Within SevenNet-l3i5 (machine-learned potential), TiO2(B) [C2/m] (+1.5% biaxial strain in the (001) plane) is found to have a volume of 12.4 Å³/atom. Experiment gives unstrained TiO2 (P42/mnm) a volume of 10.41 Å³/atom (diffraction).
AgCuIn₄ [I422] ((110) biaxial strain, ε = -2%) was studied in SevenNet-l3i5 (machine-learned potential), where its volume equals 21.7 Å³/atom.
HfO₂ [Pca2₁] ((001) biaxial strain, ε = -1.5%) was studied in PET-OMAD-S (machine-learned potential), where its volume equals 10.7 Å³/atom. Experimentally, unstrained HfO2 (P21/c) has a volume of 11.53 Å³/atom (diffraction).
Within MACE-MPA-0 (machine-learned potential), CaMnSb₂ [I4/mmm] (at 8 GPa) is found to have a volume of 22.0 Å³/atom.
Ge₂Si [I4/mmm] was studied in GFN1-xTB (tight binding) (remark: doubtful: it relaxed to a cell whose proportions differ from the given one's by over 8%), where its volume equals 21.1 Å³/atom.
ScBN₂ [R32] was studied in rev-vdW-DF2, where its volume equals 11.4 Å³/atom.
Within DFT (PBE), GaAlNP [P3m1] (uniaxially strained by +2.4% along [11-20]) is found to have a volume of 16.2 Å³/atom.
Within GFN1-xTB (tight binding), In2PAs [R3m] is found to have a volume of 27.2 Å³/atom.